First-principles data

## K3BiTe4 (I-43m)
r2SCAN0 results
computed band gap Eg: 1.01 eV

## KTaF₆ (Fm3̄m)
r²SCAN results
remark: doubtful
average electron effective mass: 8.00 m0

## Ni₆Cu₂C (Fm3̄m)
r²SCAN results
D_calc: 8.850 g/cc
mean nearest-neighbor separation: 2.001 Å
unit-cell edge length a: 7.171 Å
average distance from the Cu site to its 12 nearest neighbors: 2.536 Å

## BeCdGe₂P₄ (I4̄), lattice fixed to that of BeCdSi₂P₄
r²SCAN results
mean nearest-neighbor separation: 2.241 Å
average distance from the Ge site to its 4 nearest neighbors: 2.304 Å

## HfW₂NbSi₄ (Pmm2)
HSE results
remark: doubtful: it includes the strain energy of another functional's geometry
ΔEf: -0.19 eV per atom

## Ba₄Sr₆PdPt (C2/m)
HSE results
density of states within about 0.4 eV of the Fermi energy: 0.822 states/eV per atom
max. Γ phonon freq. (computed cell): 133.6 cm⁻¹

## ZrRu₂Sn (Fm3̄m), (001) biaxial strain, ε = -1%
HISS results
remark: doubtful
computed Eg (direct): 0.819 eV

## Rb₃AuI₂ (Immm)
HSE results
ΔEf: -1.20 eV per atom

## Cu2SnO2 (C2/c)
GGA-PBEsol results
volume: 13.4 Å3/atom

## BaLiBSe₃ (C2/m), P = 6 GPa
HSE results
computed band gap Eg: 1.82 eV

## MnGa₄ (Im3̄m), P = 2 GPa
HSE results
volume: 17.6 Å3/atom

## Zr₆ScGa₂C₃ (C2/m)
r²SCAN results
D_calc: 6.096 g/cc
mean nearest-neighbor separation: 2.449 Å
unit-cell edge length a: 5.752 Å
unit-cell parameter b: 9.909 Å
lattice constant c: 7.566 Å
conventional-cell β: 104.1 °

## C54 TiGe₂
SOGGA results
density of states within about 0.2 eV of the Fermi energy: 0.359 states/eV per atom

## Ga2TaBiO8 (Cmmm)
r²SCAN results
average electron effective mass: 0.29 m0

## VMo₂Mn (F4̄3m)
GGA-PBEsol results
remark: without LO-TO splitting
highest Γ-point phonon frequency: 257 cm⁻¹

## Na2ThAs2 (P-3m1)
PET-OMat-S (machine-learned potential) results
elastic stiffness coefficient c44: 26.19 GPa
Poisson's ratio (Voigt–Reuss–Hill average): 0.236
polycrystalline longitudinal sound velocity: 3.825 km s⁻¹
isotropic aggregate VS: 2.247 km s⁻¹
elastic Debye temperature θD: 247.9 K

## Ti₂TaAl₅ (Pmmm)
GGA-PBEsol results
bulk modulus K: 126 GPa

## CsRbLi₂Zn₂O₄ (C222), under uniaxial strain of -1% in the [001] direction
r²SCAN results
remark: without LO-TO splitting
highest Γ-point phonon frequency: 564 cm⁻¹

## Mg₄ZnO₅ (I4/mmm), P = 12 GPa
r²SCAN results
(V − V0)/V0: -5.870 %

## CV₂ (P3̄m1)
GGA-PBEsol results
volume: 10.6 Å3/atom
experiment: CV2 (Pbcn): volume 10.99 Å³/atom (diffraction)

## Zr5Co (P4/mmm), +1.5% shear strain between [100] and [001]
r2SCAN+rVV10 results
computed band gap Eg: 0.00 eV

## MgPt₂Al (I4/mmm)
DFT-LDA results
density of states within about 0.2 eV of the Fermi energy: 0.272 states/eV per atom
mean Fermi speed: 8.943 10⁵ m/s

## Mg₂CdHg₄Te₇ (R3m)
GGA-PBEsol results
ΔEf: -0.37 eV per atom

## GaAl3P3Sb (Cm), -2% uniaxial strain along [010]
HSE results
first-shell Al bond distance (max.): 2.594 Å
⟨ε⊥⟩: 0.464 %

## Nb₃Bi (Pm3̄n)
GGA-PBEsol results
max. Γ phonon freq. (computed cell): 223.6 cm⁻¹
Poisson's ratio (Voigt–Reuss–Hill average): 0.314
polycrystalline longitudinal sound velocity: 5.029 km s⁻¹
isotropic aggregate VS: 2.621 km s⁻¹
elastic Debye temperature θD: 329.1 K

## GaAlN₂ (Pmm2)
GGA-PBEsol results
wavenumber of the lowest-lying optical phonon at the Brillouin zone centre (negative if imaginary): 119.6 cm⁻¹
average ε∞: 5.224
zero-frequency electronic refractive index (directional average): 2.286
experiment: Al0.5Ga0.5N (alloy, P63mc): electronic permittivity 4.4 (film, in the basal plane, infrared ellipsometry)

## cubic Mg₂Ge
DFT-LDA results
remark: doubtful: the gap is so narrow that the bands may be crossed or inverted
computed band gap Eg: 0.09 eV
experiment: band gap 0.54 eV (polycrystal)

## BaCuO₂ (P4/mmm)
RPA@r2SCAN results
ΔEf: -1.79 eV per atom

## RbNa₂SbO₄ (I4̄2m), (001) biaxial strain, ε = +3%
GGA-PBEsol results
remark: without LO-TO splitting
highest Γ-point phonon frequency: 694 cm⁻¹

## RbK2ScCl6 (R-3)
r²SCAN results
low-frequency dielectric constant: 5.6

## BaPO₃ (R3m)
DFT-LDA results
remark: doubtful: it includes the strain energy of another functional's geometry
ΔEf: -2.54 eV per atom

## Cd₄SSeTe₂ (Amm2)
Stillinger-Weber (force field) results
bulk modulus K: 48 GPa